Computed values

When FeMnNb [Imma] is calculated with revTPSS, the near-Fermi-level density of states (DOS, window half-width ≈ 0.2 eV) is 1.273 states/eV per atom.

When PdNb₆Mo [I4/mmm] is calculated with hybrid DFT (HSE06), the formation energy is -0.11 eV per atom.

When HgCdMg₂Se₄ [Pm] ((100) biaxial strain, ε = +1.5%) is calculated with DFT (r2SCAN), the longest Hg bond length in the first coordination shell is 3.204 Å and the out-of-plane strain normal to (100) is -1.265 %.

When Ga₅AgS₄Se₄ [P4̄2m] is calculated with r2SCAN+D3(BJ)-ATM, the computed energy gap is 0.96 eV.

When AlHg₂AgSe₂S₂ [Cm] is calculated with PET-MAD-S 1.6 (machine-learned potential), the min. optical phonon freq. at Γ (imag. as negative) is 17.12 cm-1.

When Al₅CuO₈ [F4̄3m] is calculated with PBEsol+D3(BJ) (remark: doubtful), the hole eff. mass (directional harmonic avg.) is 6.347 m_0.

When monoclinic BaCO₃ (at 12 GPa) is calculated with DFT (PBEsol), the volume is 11.4 Å^3/atom. As measured, BaCO3 (Pnma) at ambient pressure has a volume of 15.22 Å³/atom (diffraction).

We ran DFT (PBEsol) on Li₄MgP₂ [P4₂/mnm] and found that its formation energy is -0.63 eV per atom.

When VCu₂AuSe₄ [P4̄2m] is calculated with hybrid DFT (HSE06), the computed minimum direct band gap is 1.783 eV.

We ran hybrid DFT (HSE06) on Al₂LaYSi₂ [P3̄m1] and found that its min. optical phonon freq. at Γ (imag. as negative) is 111.3 cm-1.

We ran BEEF-vdW on Y2In2Se3S3 [Cm] and found that its formation energy is -1.29 eV per atom.

When Sn₂Se [P6₃/mmc] is calculated with DFT (r2SCAN), the volume is 26.5 Å^3/atom.

When Sn₃Pb₃S₄Se₂ [P3m1] is calculated with DFT (r2SCAN) (remark: doubtful: the gap is so narrow that the bands may be inverted), the effective mass of electrons is 0.27 m_0.

We ran PBEsol+DMFT on CoAlGe [P4/nmm] (-1% biaxial strain in the (110) plane) and found that its computed energy gap is 0.00 eV.

When Be₂Si₂N₃Sb [C2] is calculated with PET-OMAD-S (machine-learned potential), the K0 is 89 GPa.

We ran GFN1-xTB (tight binding) on Cu₈Ni [I4/mmm] and found that its C44 is 24.30 GPa, its Poisson's ratio νH in the Hill approximation is 0.383, its longitudinal sound velocity vl (polycrystalline) is 3.600 km/s, its polycrystalline shear wave velocity is 1.571 km/s and its Debye temperature ΘD from the average sound velocity is 220.8 K.